Calculated properties

DFT-PBE run on Zr2TiSiO8 in I-4m2 finished: cell parameter a = 6.769 Å, lattice parameter c = 6.225 Å, crystal density = 4.499 g/cc, mean NN distance = 1.797 Å, average distance between Zr and its 8 nearest neighbours = 2.237 Å
DFT-PBE run on m-zirconia(001) surface, 10.4 Å thick finished: CBM depth below vacuum = 3.42 eV [measured: ZrO2 (phase not stated): electron affinity 2.5 eV]
DFT-PBEsol run on InGaNAs in P3m1, (11-20) surface, 5.6 Å film finished: mean NN distance = 2.074 Å, vertical distance between the film's topmost and bottommost nuclei = 4.572 Å, minimum interatomic distance = 1.846 Å
DFT-PBE run on ZrTiSi2 in Pmn21, (100) surface, 3.7 Å film finished: DOS near EF (about ±0.2 eV) = 0.723 states/eV per atom
DFT (LDA) run on 4H-zinc sulfide in P6_3mc, no. 186, neutral missing Zn atom (v_Zn) (site 2 of 2), simulation box of 32 atoms (remark: doubtful: the moment doesn't fit the electron count, so bands are partly filled on this k-mesh) finished: total spin moment ms of the cell = 0.631 μ_B, maximum spin magnetic moment on a single atom = 0.117 μ_B
PBEsol+D3(BJ) run on Cd6S3SeTe2 in P3m1, no. 156, P replacing Te (P_Te) (site 1 of 2), 1 of 6 replaced finished: computed energy separation between the highest filled and lowest empty states = 0.000 eV
DFT-PBEsol run on cubic gallium nitride(110) surface, 11.1 Å thick finished: computed smallest direct gap = 1.587 eV [measured: bulk GaN (cubic, F-43m): band gap 3.3 eV]
DFT-PBEsol run on PdNi(001) surface in C2/m, no. 12, 13.0 Å thick finished: work function Φ = 5.05 eV
PET-OMat-S (machine-learned potential) run on SnGeSi4 in Cm finished: ΔHf = 0.16 eV per atom
PBE+D3(BJ) run on tungsten sulfoselenide in P-1, no. 2, Bi replacing Se (Bi_Se) (site 1 of 2), 1 of 8 replaced finished: substitution energy E_sub = 2.38 eV
MACE-MPA-0 (machine-learned potential) run on AlGaAs2 in Cm, (010) surface, 7.9 Å film finished: surface energy σ = 0.55 J m-2
DFT (r2SCAN) run on La4Zr2SiO12 in R-3 finished: cell volume per atom = 12.7 Å³ per atom
DFT (r2SCAN) run on WMoIn2As2(100) surface in C2/m, no. 12, 9.3 Å thick finished: DOS near EF (about ±0.2 eV) = 0.695 states/eV per atom
DFT-PBEsol run on PdNiGe2 in Pmc2_1, no. 26 finished: DOS near EF (about ±0.2 eV) = 0.260 states/eV per atom
vdW-DF-cx run on rutile hafnium oxide in P4_2/mnm, no. 136 finished: computed bandgap = 3.81 eV [measured: HfO2 (phase not stated): band gap 6.0 eV]
optB86b-vdW run on HfTiB4 in P6/mmm, no. 191, neutral missing B atom (v_B), simulation box of 24 atoms finished: DOS near EF (about ±0.4 eV) = 0.256 states/eV per atom
LAK run on In4Al2P3Sb3 in P3m1, no. 156, neutral missing Sb atom (v_Sb) (next to 3 Al and 1 In), simulation box of 36 atoms (remark: doubtful: the moment doesn't fit the electron count, so bands are partly filled on this k-mesh) finished: total spin moment ms of the cell = 0.802 μ_B, maximum spin magnetic moment on a single atom = 0.082 μ_B
HSE06@PBE run on tungsten disulfide in P6_3/mmc, no. 194 finished: computed bandgap = 1.34 eV [measured: band gap 1.38 eV]
PBE+D3(BJ) run on Ga2TeSe, sheet (remark: doubtful) finished: ionization potential (IP) = 5.38 eV
DFT-PBE run on Sc2AlN3 in P-3m1, no. 164, neutral Al antisite on the Sc site (Al_Sc), pure-element reservoirs, 24-atom supercell finished: ΔEf = 1.95 eV
PET-MAD-S 1.6 (machine-learned potential) run on HfTi3(100) surface in Imm2, no. 44, 6.0 Å thick finished: surface energy σ = 2.09 J m-2
DFT-PBEsol run on InAlO3 in C2/m, no. 12 (remark: without LO-TO splitting) finished: ω_max(Γ) = 780 cm-1
DFT-PBEsol run on CdZnO2 in P3m1, (11-20) surface, 13.5 Å film finished: ionization potential (IP) = 5.70 eV
DFT-PBEsol run on Nb in Im-3m, neutral Nb vacancy, 32-atom cell (remark: doubtful) finished: DOS near EF (about ±0.4 eV) = 1.230 states/eV per atom